Computed values

With rSCAN, we obtain for tetragonal Hf2VPt (P4/mmm) a volume of 17.5 Å³ per atom. With PBEsol, we obtain for orthorhombic Ti6W5Al (Immm) a volume of 15.6 Å³ per atom. Calculations on C12H8O4S4 (C2221) with rVV10 yield a volume of 10.8 Å³ per atom. When it is measured, the volume is 11.22 Å³/atom (293 K, diffraction). Calculations on rhombohedral MgLa2CoO6 (R-3) (ε_[0001] = +1.6%, uniaxial) with SOGGA11 yield a volume of 11.5 Å³ per atom. Calculations on orthorhombic PtNi4Zn (Cmmm) (in the ferromagnetic phase) with PBEsol yield a volume of 11.6 Å³ per atom. With EAM (force field), we obtain for orthorhombic Zr2Co2Ni (Immm) (biaxially strained by -1.6% in the (001) plane) a volume of 14.8 Å³ per atom. Calculations on orthorhombic PdSn (Pnma) (ε_[010] = +1.6%, uniaxial) with PET-MAD-S 1.6 (machine-learned potential) yield a volume of 19.6 Å³ per atom. In the lab, unstrained PdSn (Pnma) shows a volume of 18.74 Å³/atom (diffraction). With optB86b-vdW, we obtain for tetragonal Ca2MgZnN (P4/mmm) a volume of 20.3 Å³ per atom. With r²SCAN, we obtain for Cd2Zn2Hg2S3Se3 (P1) (P1 order with 56% unlike pairs) a volume of 25.2 Å³ per atom. Calculations on ZrS (P4/nmm) (-3% biaxial strain in the (110) plane) with GFN1-xTB (tight binding) yield a volume of 19.3 Å³ per atom. Experimentally, unstrained ZrS (P4/nmm) has a volume of 19.88 Å³/atom (diffraction). With r²SCAN, we obtain for orthorhombic LaYO3 (Imma) (biaxially strained by -2% in the (100) plane) a volume of 15.1 Å³ per atom. Calculations on tetragonal TiSnPt10P2 (I4/mmm) with optPBE-vdW yield a volume of 16.2 Å³ per atom. With PBEsol, we obtain for Ge5Si3C6 (Cm) (+2% biaxial strain in the (001) plane) a volume of 13.1 Å³ per atom. Calculations on orthorhombic La2AsTe (Cmme) with HSE06 yield a volume of 31.6 Å³ per atom. Calculations on cubic Li2PtH6 (Fm-3m) with r²SCAN yield a volume of 8.2 Å³ per atom. Calculations on hexagonal WNi7 (P-6m2) with MACE-MPA-0 (machine-learned potential) yield a volume of 11.5 Å³ per atom. With PBEsol, we obtain for hexagonal Hf3IrAu2Al3 (P-62m) a volume of 17.5 Å³ per atom. With PET-MAD-S 1.6 (machine-learned potential), we obtain for Sr2NbN3 (C2/c) a volume of 17.6 Å³ per atom. With LDA, we obtain for orthorhombic UGe2 (Cmmm) (biaxially strained by +4.5% in the (100) plane) a volume of 19.7 Å³ per atom. Calculations on orthorhombic SrB2S4 (Cccm) with BEEF-vdW yield a volume of 20.0 Å³ per atom. Measurements on SrB2S4 (R-3) find a volume of 21.93 Å³/atom (diffraction). With PBEsol, we obtain for hexagonal Co6VSi4 (P-6m2) a volume of 11.2 Å³ per atom. Calculations on tetragonal NaAlSiS4 (I-4) with r²SCAN yield a volume of 23.5 Å³ per atom. Calculations on hexagonal Fe2Si (P-62m) (at 1.5 gigapascals) with PBEsol yield a volume of 10.9 Å³ per atom. Calculations on monoclinic MgCd2Te3 (Cc) with PBEsol yield a volume of 33.7 Å³ per atom. Calculations on trigonal TaOsAgO6 (P312) with MACE-MPA-0 (machine-learned potential) yield a volume of 13.4 Å³ per atom. Calculations on tetragonal Y4RuNi3 (I4/mmm) (I4/mmm atomic arrangement with 50% mixed pairs) with r²SCAN+rVV10 yield a volume of 19.0 Å³ per atom. With PET-OMAD-S (machine-learned potential), we obtain for monoclinic Ca3MoO6 (C2/m) a volume of 12.9 Å³ per atom. Calculations on orthorhombic Li2NbO3 (Immm) with PBEsol yield a volume of 9.0 Å³ per atom. Calculations on ζ-Fe2N-type CV2 (at 2.5 gigapascals) with GFN1-xTB (tight binding) yield a volume of 10.9 Å³ per atom. As measured, CV2 (Pbcn) at ambient pressure has a volume of 10.99 Å³/atom (diffraction). With CHGNet 0.3.0 (machine-learned potential), we obtain for tetragonal ordered Ba1.5Sr0.5NiPO6 (P-4m2) a volume of 12.0 Å³ per atom. Calculations on La2Cr2CSi2 (I4/mmm) (at 4 GPa) with PBEsol yield a volume of 16.8 Å³ per atom. Calculations on InB3P3As (Cm) (at 4 GPa) with r²SCAN yield a volume of 14.9 Å³ per atom.